Computed values

MoSO6 [Pmn21], at 1.5 GPa by rev-vdW-DF2 -> volume 12.9 Å³ per atom; vs experiment: MoSO6 (C2/c) at ambient pressure: volume = 14.02 Å³/atom (diffraction)
SiGe [P3m1] by LAK -> volume 22.2 Å³ per atom
orthorhombic KNaNbO$_{6}$Ta [Pmmm], (100) in-plane biaxial strain of -0.8% by MACE-MPA-0 (machine-learned potential) -> volume 12.8 Å³ per atom
orthorhombic CoFe [Cmmm] by PBE -> volume 11.4 Å³ per atom; vs experiment: CoFe (Pm-3m): volume = 11.66 Å³/atom (diffraction)
hexagonal BFeHf [P$\bar{6}$2m] by optB88-vdW -> volume 11.8 Å³ per atom
NaO [P-62m] by PBE -> volume 12.8 Å³ per atom; vs experiment: volume = 12.40 Å³/atom (diffraction)
hexagonal MoP [P$\bar{6}$m2] by PBEsol -> volume 14.1 Å³ per atom; vs experiment: volume = 14.35 Å³/atom (diffraction)
rhombohedral Al$_{3}$In$_{2}$N$_{5}$ [R3m] by PBEsol -> volume 12.4 Å³ per atom
monoclinic Al$_{6}$CoCu$_{4}$Ir [P2/m] by PBEsol -> volume 13.5 Å³ per atom
Zn2SSe [Pmn21], +0.8% biaxial strain in the (010) plane by PET-OMAD-S (machine-learned potential) -> volume 20.9 Å³ per atom
Li3Ag [Fm-3m], +1.6% biaxial strain in the (001) plane by PBE+D3(BJ) -> volume 15.2 Å³ per atom
orthorhombic AuCu$_{3}$Sn$_{4}$ [Pmma] by vdW-DF-cx -> volume 20.0 Å³ per atom